When bilayer MoSe₂ (0° twist, sliding from AbA BcB to AbA CaC) (at 4 GPa vertical pressure, sites listed from the bottom up, capitals for anions) is calculated with HSE06-D3(BJ) on r2SCAN+rVV10 geometries (remark: not checked against measurements), the change in the electrostatic potential step (top vacuum minus bottom vacuum) is 188.2 mV and the switchable vertical polarization in 2D (half the absolute difference in areal dipole density between the two states) is 0.833 pC/m.
We ran r2SCAN-D4//ωB97X-D3(BJ) on gaseous Ga(NH3) (name: amminegallium) (remark: not checked against measurements) and found that its first vertical ionization energy is 5.12 eV, its adiabatic ionisation energy is 5.11 eV, its adiabatic electron affinity (optimised anion fragmented but still loosely held together) is 0.22 eV and its VDE of the anionic complex of weakly interacting fragments is 0.59 eV.
We ran rev-vdW-DF2 on the iridium (211) surface with adsorbed CN (supercell area of 1.09 nm²) and found that its electron work function at a surface coverage of 9.1 nm⁻² is 7.93 eV, its mean net charge per adsorbate from Bader analysis, coverage 9.1 per nm² is -0.47 e, its electron work function at a surface coverage of 11.0 nm⁻² is 8.53 eV and its mean net charge per adsorbate from Bader analysis, coverage 11.0 per nm² is -0.37 e.
When a N interstitial in C (carbon) (Fd3̄m) (charge 0, spin 1/2, about C2v symmetry, nucleus: C with 4 C at 1.52 to 1.55 Å, 2.47 Å from the atom with the most spin, mean of 2 alike) is calculated with PBEsol on HSE06 geometries, the carbon-13 contact hyperfine coupling is 12.9 MHz, the b(¹³C) (where A∥ = a + 2b) is 1.07 MHz and the atomic spin population (Voronoi partitioning) is 0.003 electrons.
We ran HSE06 (partly with r2SCAN force constants) + T-matrix and Boltzmann transport on N on O's site in bixbyite In2O3 (Ia-3) (neutral, 1 unpaired electron, 1e20 defects/cm³) (remark: the same calculation in r2SCAN missed its lab check; leaves out scattering by the defect's spin or reorientation) and found that its mean inverse phonon lifetime at 0.5 THz from defect-induced force-constant changes alone is 0.013 ns⁻¹, its mean inverse phonon lifetime at 1 THz from defect-induced force-constant changes alone is 0.20 ns⁻¹, its mean inverse phonon lifetime at 1.5 THz from defect-induced force-constant changes alone is 1.1 ns⁻¹, its mean inverse phonon lifetime at 2 THz from defect-induced force-constant changes alone is 3.9 ns⁻¹, its mean inverse phonon lifetime at 3 THz from defect-induced force-constant changes alone is 18 ns⁻¹ and its mean inverse phonon lifetime at 4 THz from defect-induced force-constant changes alone is 18 ns⁻¹.
We ran r2SCAN+rVV10 on a gain peak (mostly the symmetric C-H stretch of CH3 bonded to Si) in the infrared difference spectrum (after less before, reacting groups only, field normal to the surface, 20 cm-1 line width) of the step O-H* + SiMe3(NMe2) → O-SiMe3* + HNMe2 on dehydrated amorphous SiO₂ with strained, exposed Si and a free OH density of 1.4 nm⁻² (1.5 nm² surface cell) (remark: such values missed their lab check in r2SCAN+rVV10; one small patch, and a learned potential made the glass; the product may have lower forms) and found that its harmonic vibrational wavenumber ν̃ is 3014 cm-1.
We ran r2SCAN meta-GGA on PdScSi (Pnma) (b is the shortest and c the longest lattice vector) and found that its cell parameter a is 6.575 Å, its lattice parameter b is 4.054 Å and its c is 7.433 Å. Experiment gives it a = 6.558, b = 4.07, c = 7.416 Å (orthorhombic TiNiSi type, 300 K, powder X-ray diffraction, on the paper's own axes).
When Ru(cymene)(chd) adsorbed on Ru(0001) precovered with 5.7 NH per nm² (1.59 nm² cell, chd: 1,3-cyclohexadiene, cymene: p-cymene) is calculated with r2SCAN+rVV10//rev-vdW-DF2 (remark: the same calculation in rev-vdW-DF2 missed its lab check on clean surfaces), the chemisorption or physisorption energy (negative if bound) is -1.38 eV.
We ran rev-vdW-DF2//r2SCAN+rVV10 on the reaction Hf(CH3)2* + F* + Al(CH3)3(g) → Hf(CH3)3* + AlF(CH3)2(g) at a top Hf atom (originally bonded to 6 F) on amorphous HfF4 (1.39 nm² cell) (remark: not checked against measurements; one site of one small amorphous model) and found that its energy change on ligand uptake is 0.71 eV.
When the elementary step Al(CH₂CHCH₂)I* → Al(CH₂CHCH₂)* + I* at the Al/Ir-terminated (110) surface of IrAl is calculated with r2SCAN+rVV10//rev-vdW-DF2 (remark: the same calculation in rev-vdW-DF2 missed its lab check; DFT didn't follow the whole path), the energy barrier for the surface reaction from the adsorbed initial state is 0.67 eV.
We ran transition-state theory on rev-vdW-DF2//r2SCAN+rVV10 on (benzene)(1,3-cyclohexadiene)ruthenium adsorbed on a full inhibitor layer of acetic acid (bound by AcOH + NH2* → C2H3O2* + NH3; 4.3 per nm²) on amorphous Si₃N₄ surface with 4.3 NH₂ nm⁻² and 4.3 NH nm⁻² (10 Pa gas pressure, 1.16 nm² cell) (remark: not checked against measurements; one patch of a glass that a learned potential made; the slab has a lower form; with estimated vibrations) and found that its base-10 logarithm of the equilibrium fractional coverage of the intact adsorbate at 250 °C, without reactions is -8.0.
We ran HSE06 hybrid DFT on wz-AlN with a cation-site Gd concentration of 16.7% (fully relaxed, single Al₄₀Gd₈N₄₈ SQS, single domain) (remark: not checked against measurements) and found that its elastic modulus C11 is 312 GPa, its elastic modulus C12 is 135 GPa, its elastic modulus C13 is 115 GPa, its elastic modulus C33 is 297 GPa and its elastic modulus C44 is 93 GPa.
When adsorbed Br atoms on γ-TiAl(110) with Al termination (supercell area of 1.37 nm²) is calculated with r2SCAN+rVV10//rev-vdW-DF2 (remark: not checked against measurements; the slab's lower magnetic state isn't used), the integral formation energy per adsorbate at 0.7 nm⁻², referred to gaseous Br₂ is -1.99 eV and the integral formation energy per adsorbate at 2.9 nm⁻², referred to gaseous Br₂ is -2.01 eV.
When the 180° domain wall on (010) in polar orthorhombic (Pca21) HfO2 (with the tetragonal pattern kept and the polar layers shifted by half a cell, at -2% biaxial strain across the polar axis) is calculated with HSE06 on r2SCAN+rVV10 geometries (remark: not checked against measurements), the calculated VBM–CBM gap (of a single domain, on the supercell's k-mesh) is 6.11 eV, the calculated VBM–CBM gap (with the walls, on the supercell's k-mesh) is 6.03 eV, the valence band edge relative to the single-domain value is 0.08 eV and the CBM shift with respect to the single domain is 0.00 eV.
We ran r2SCAN+rVV10 on monoclinic Hf₀.₅Zr₀.₅O₂ (P21/c) (in-plane cell vectors of the polar phase's (101) plane scaled by -1% biaxial strain, own orientation of lowest energy, one special quasi-random Hf₁₆Zr₁₆O₆₄ cell) (remark: not checked against measurements; the monoclinic phase is strongly distorted) and found that its calculated VBM–CBM gap is 4.92 eV.
We ran HSE06 hybrid DFT on N on S's site in free-standing monolayer MoSSe (Janus 2H) (remark: such sites, shapes and spins missed their lab check) and found that its total spin magnetisation (q = -1) is 0.0 μB, its shortest N–Mo bond length, charge state -1 is 1.99 Å and its Bader charge of the N atom in charge state -1 is -1.19 e.
When the aqueous reaction Si(CH3)3(OSiH3) + H2SO4 → Si(CH3)3(OS(O)2(OH)) + SiH3(OH) (undissociated molecules at 1 mol/L in pure water, no explicit solvent) is calculated with ωB97M-V/SMD//B3LYP-D4 (remark: checked against only a few measurements), the Gibbs free energy of reaction at 25 °C is -4.0 kJ/mol and the electronic reaction energy is -6.0 kJ/mol.
We ran r2SCAN on HSE06 geometries on substitutional Sn on the Al site in corundum (alumina) (charge 0, spin 1/2, about C3 symmetry, nucleus: O with 4 Al at 1.82 to 2.00 Å, 4.21 Å from the atom with the most spin, mean of 3 alike) (remark: this charge is never the stable one; in a test radical the isotropic part was over 25% off the all-electron value) and found that its Fermi contact hyperfine coupling a_iso of ¹⁷O is -8.12 MHz and its ¹⁷O anisotropic HFCC A_aniso (A∥ = A_iso + 2A_aniso) is -0.98 MHz.
When a neutral Na atom interacting with a neutral Zr atom in vacuum (lowest state identified, atoms colliding head-on, vs. initial relative kinetic energy) is calculated with scalar-relativistic CCSD(T) (remark: not checked against measurements), the minimum approach distance at an energy of 10 eV is 1.566 Å, the minimum approach distance at an energy of 30 eV is 1.277 Å, the minimum approach distance at an energy of 100 eV is 0.949 Å, the minimum approach distance at an energy of 300 eV is 0.699 Å, the minimum approach distance at an energy of 1000 eV is 0.484 Å and the minimum approach distance at an energy of 3000 eV is 0.3156 Å.
We ran transition-state theory on HSE06-D3(BJ)//r2SCAN+rVV10 on the reaction F* + H* → HF(g) (recombinative desorption) at the two atoms of one dimer (Si-F and Si-H) on H-terminated Si(001)-2×1 (except at the reaction site) (cell area 2.36 nm²) (remark: r2SCAN+rVV10 missed its lab check on barriers; the products lie above the transition state; the saddle may be that of another motion) and found that its log₁₀(k/s⁻¹) for barrier crossing at 400 °C is -6.9, its log₁₀(k/s⁻¹) for barrier crossing at 600 °C is -2.1, its log₁₀(k/s⁻¹) for barrier crossing at 800 °C is 1.0 and its log₁₀(k/s⁻¹) for barrier crossing at 1000 °C is 3.1.
We ran r2SCAN+rVV10 on the removal of one surface atom as SnF4(g) on SnO₂(110) (rutile, fluorinated, initial terminal F: 4.7 nm⁻², initial bridging F: 4.7 nm⁻², HF adsorbed: 3.1 nm⁻²) (1.29 nm² supercell) (remark: not checked against measurements; a rebuilt layer, which a real surface needn't reach; an upper bound; sensitive to the slab's thickness) and found that its minimum removal energy over the sites sampled, any ligands coming from the surface is 1.72 eV.
When Gd on Ta's site in B-Ta2O5 (C2/c) (in the growth that favours it most, with chemical potentials relative to the elements of -9.02 eV for Gd and -8.07 eV for Ta) is calculated with r2SCAN with HSE06 band edges (remark: the guest's 4f shell is frozen; not checked against measurements), the formation energy (charge 0, Fermi level at VBM) is 5.23 eV, the formation energy (charge -2, Fermi level at VBM) is 7.33 eV and the defect formation energy with EF halfway between the VBM and CBM is 2.59 eV.
When the reaction Ir(PF₃)₂* → Ir(PF₃)* + PF₃* on Si-terminated IrSi(011) (axes b < a < c) is calculated with harmonic transition-state theory on r2SCAN+rVV10//rev-vdW-DF2 (remark: the same calculation in rev-vdW-DF2 missed its lab check on barriers), the log10 of the rate constant of the forward reaction in s⁻¹ at 200 °C is -2.4, the log10 of the rate constant of the forward reaction in s⁻¹ at 300 °C is 0.2, the log10 of the rate constant of the forward reaction in s⁻¹ at 400 °C is 2.1 and the base-10 logarithm of the per-site reverse rate constant in s⁻¹ at 300 °C and unit coverages is 5.7.
When the gas-phase DEA pathway of SbBr₂(NH₂) with SbBr₂⁻ as the ionic fragment and NH₂ as the neutral fragment is calculated with CCSD(T)//ωB97X-D3(BJ) (remark: not checked against measurements; a ground state's spin is unsure), the thermochemical onset at 0 K is 0.82 eV.
When the gas-phase dissociation SiMe(SH)⁺ → SiMe⁺ + SH is calculated with ωB97M-V//ωB97X-D3(BJ) (remark: not checked against measurements), the dissociation energy D_0 is 2.41 eV.
We ran r2SCAN+rVV10 on TaCl₅ adsorbed on θ-TaN(0001) terminated by a complete layer of NH at the sites of the next N (intact molecule, surface coverage 1.12 nm^-2) (remark: an idealized termination) and found that its smallest interatomic distance between non-bonded adsorbate Ta and surface H atoms is 3.19 Å and its maximum adsorption-induced Ta–Cl bond length change is -0.086 Å.
When MoCo2B4 (Immm) (r2SCAN structure, axes a < b < c) is calculated with PBEsol + Boltzmann transport with a constant mean free path (remark: the same calculation in r2SCAN missed its lab check; a component's sign depends on the scattering that is assumed), the low-field ordinary Hall constant at 295 K for a field applied along the a direction (positive if hole-like) is -1.15 ×10⁻¹⁰ m³/C, the ordinary Hall effect (OHE) coefficient in a weak b-axis magnetic field at 295 K (negative for electrons) is -1.85 ×10⁻¹⁰ m³/C, the RH (ordinary, B → 0, B ∥ c, T = 295 K, negative if electron-like) is -1.09 ×10⁻¹⁰ m³/C and the low-field ordinary Hall constant at 295 K, averaged over field directions (positive if hole-like) is -1.36 ×10⁻¹⁰ m³/C.
When an O atom (bonded to 1 In, 1 Ga and 2 Zn at 1.85 to 2.42 Å) in underdense amorphous InGaZnO₄ of density 4.75 g/cm³ (non-defective cell, melt-quench realization 6) is calculated with r2SCAN meta-GGA (remark: such values missed their lab check; a learned potential made the glass), the electric quadrupole coupling constant C_Q of the O-17 nucleus is 2.59 MHz and the asymmetry parameter of the nuclear quadrupole interaction is 0.16.
When S on a Sc site at the Σ3 (112)[11̄0] symmetric tilt grain boundary of L1_2-ordered Al₃Sc (area per solute atom of 1.64 nm²) is calculated with DFT (PBEsol) (remark: not checked against measurements), the lowest segregation energy, referenced to a substitutional site in bulk Al₃Sc (negative values favour segregation) is -1.87 eV.
We ran optB86b-vdW on a parallel bilayer of H-MoTe2 in AbA BcB stacking (sites lettered from the bottom, anions in capitals) (remark: not checked against measurements) and found that its valence band maximum with respect to the top-surface vacuum level is -5.038 eV and its E_CBM − E_vac (top side) is -4.020 eV.
When the gas-phase ligand exchange NiCp2 + AlH3 → NiHCp + AlH2Cp is calculated with r2SCAN-D4//ωB97X-D3(BJ) (remark: not checked against measurements), the enthalpy of reaction at 298 K is 89.6 kJ/mol.
We ran B2GP-PLYP-D3(BJ)//ωB97X-D3(BJ) on the gas-phase dissociative ionization e⁻ + P(SiH3)3 → P(SiH3)2 + SiH3⁺ + 2 e⁻ (remark: not checked against measurements) and found that its thermochemical onset at 0 K is 11.15 eV.